{"compound": "TaBiSr₂O₆", "space_group": "Pmm2", "method": "LDA", "mean atomic volume [Å³/atom]": 16.1}
{"compound": "Ni₄N", "space_group": "P4̄3m", "method": "LDA", "density of states N(E) averaged over approximately EF ± 0.2 eV [states/eV per atom]": 0.866}
{"compound": "Ta₂ZrHfO₈", "space_group": "Pm", "method": "HSE06", "theoretical band gap [eV]": 0.00}
{"compound": "ZrN", "space_group": "P63/mmc", "method": "PBE", "min. optical phonon freq. at Γ (imag. as negative) [cm-1]": 171.9}
{"compound": "GeCr₂SiTe₆", "space_group": "R3", "system": "sheared by +2.25% between the [11̄00] and [112̄0] axes", "method": "rVV10", "magnetic moment [μB per atom]": 0.60}
{"compound": "periclase (MgO)", "system": "uniaxial strain ∥ [110]: +1.5%", "method": "PBE+D3(BJ)", "hole conductivity effective mass (directional harmonic mean) [m_e]": 0.858, "ΔE vs. the undeformed cell [meV per atom]": 1.830, "tension-positive uniaxial stress [GPa]": 4.508}
{"compound": "SbInSe₂Te", "system": "two-dimensional crystal, isotropic in-plane strain of +0.5%", "method": "HSE06@PBE", "theoretical minimum direct band gap [eV]": 0.696}
{"compound": "ordered Hf₀.₅Zr₀.₅B", "space_group": "P4/mmm", "system": "lattice parameters set to HfZrC₂ values", "method": "PET-MAD-S 1.6 (machine-learned potential)", "K0 [GPa]": 211}
{"compound": "PbIn₄SiP₄", "space_group": "Amm2", "method": "PET-OMAD-S (machine-learned potential)", "min. optical phonon freq. at Γ (imag. as negative) [cm-1]": 24.88}
{"compound": "VS₂", "system": "two-dimensional crystal", "method": "MS2", "electron affinity (EA) [eV]": 5.84}
{"compound": "CsRbZrF6", "space_group": "P-3m1", "system": "+0.75% uniaxial strain along [1-100]", "method": "HSE06@PBE", "theoretical minimum direct band gap [eV]": 9.535}
{"compound": "ordered Sn₀.₅Si₀.₅O₂", "space_group": "C2", "system": "-3% biaxial strain parallel to (100)", "method": "PBE", "mean atomic volume [Å³/atom]": 17.9}
{"compound": "TiSe₂", "system": "two-dimensional crystal, lattice parameters set to HfSe₂ values", "method": "HSE06", "theoretical minimum direct band gap [eV]": 0.894}
{"compound": "AlSe", "system": "sheet, +1.5% uniaxial strain along a shortest lattice vector, other dimensions held", "method": "r2SCAN", "E_vac − E_VBM [eV]": 5.29}
{"compound": "Sb2AsPO10", "space_group": "C2", "method": "PBE", "shortest center-to-vertex distance in the As coordination polyhedron [angstrom]": 1.708, "longest As–X distance (X = first-shell neighbor) [angstrom]": 1.720}
{"compound": "Ta₂O₅", "space_group": "Cm", "method": "LAK", "remark": "doubtful: it includes the strain energy of another functional's geometry", "E_f [eV/atom]": -3.14, "lab value": "Ta2O5 (phase not stated): formation enthalpy -489 kcal/mol (298 K)"}
{"compound": "Pb₃CdO₄", "system": "two-dimensional crystal, isotropic in-plane strain of +0.8%", "method": "LDA", "remark": "doubtful", "electron affinity (EA) [eV]": 2.90}
{"compound": "Al₂GaInO₆", "space_group": "Cm", "system": "-3% biaxial strain parallel to (100)", "method": "PBE", "longest O–X distance (X = first-shell neighbor) [angstrom]": 2.237, "strain component in the direction normal to (100) [%]": 3.586}
{"compound": "NbWTe₄", "system": "two-dimensional crystal, isotropic in-plane strain of +1%", "method": "PBEsol", "density of states N(E) averaged over approximately EF ± 0.2 eV [states/eV per atom]": 0.351, "ΔE vs. the undeformed cell [meV per atom]": 2.361, "mean in-plane stress (σxx + σyy)/2 (negative in compression) [N/m]": 1.143}
{"compound": "GeBi₄Te₇", "space_group": "P3̄m1", "method": "GFN1-xTB (tight binding)", "mean atomic volume [Å³/atom]": 28.9}
{"compound": "wurtzite InAs", "system": "-2.4% biaxial strain parallel to (112̄0)", "method": "SevenNet-l3i5 (machine-learned potential)", "remark": "without LO-TO splitting", "highest Γ-point phonon frequency [cm-1]": 207, "lab value": "InAs (P63mc): highest zone-centre phonon 217.2 cm⁻¹ (nanostructure, 78 K, Raman scattering)"}
{"compound": "MnSc₂S₄", "space_group": "Fd3̄m", "system": "[001] axis strained by +1.6%, remaining dimensions unchanged", "method": "PBE", "maximum local spin moment [μB]": 4.097, "ΔE vs. the undeformed cell [meV per atom]": 1.569, "tension-positive uniaxial stress [GPa]": 1.534, "lab value": "unstrained MnSc2S4 (cubic spinel, Fd-3m): ordered moment 5.27 μB (single crystal, for Mn, 1.38 K, single-crystal neutron diffraction refinement)"}
{"compound": "ZrGeO4", "space_group": "P-4m2", "method": "GLLB-SC", "CBM effective mass [m_e]": 0.33}
{"compound": "In₄YN₅", "space_group": "I4/m", "method": "r²SCAN+rVV10", "CBM effective mass [m_e]": 0.12}
{"compound": "In₈Te₃Se₃S₂", "space_group": "Pm", "system": "-1% biaxial strain parallel to (001)", "method": "HSE06@PBE", "theoretical band gap [eV]": 1.10}
{"compound": "AlKTe₂", "space_group": "I4/mcm", "system": "-2% biaxial strain parallel to (001)", "method": "PBEsol", "mean atomic volume [Å³/atom]": 30.2}
{"compound": "Ta₄ZrC₅", "space_group": "C2/m", "system": "+0.8% biaxial strain parallel to (001)", "method": "r2SCAN", "density of states N(E) averaged over approximately EF ± 0.2 eV [states/eV per atom]": 0.271, "ΔE vs. the undeformed cell [meV per atom]": 3.246, "mean in-plane stress (negative in compression) [GPa]": 5.505}
{"compound": "LiNi2PbF9", "space_group": "C2/c", "method": "PBE+U", "magnetic moment [μB per atom]": 0.23}
{"compound": "Mg₃H₄O₅", "space_group": "P3̄m1", "method": "SevenNet-l3i5+D3(BJ) (machine-learned potential)", "mean atomic volume [Å³/atom]": 8.3}
{"compound": "PtHfS₂Se₂", "space_group": "C2/m", "method": "LDA (VWN)", "theoretical band gap [eV]": 0.00}
{"compound": "PdSeO₄", "space_group": "C2/c", "method": "PBEsol", "mean atomic volume [Å³/atom]": 15.8}
{"compound": "Ni₄CoSi₁₀", "space_group": "R3̄m", "system": "+2.4% biaxial strain parallel to (0001)", "method": "LDA", "mean atomic volume [Å³/atom]": 13.1}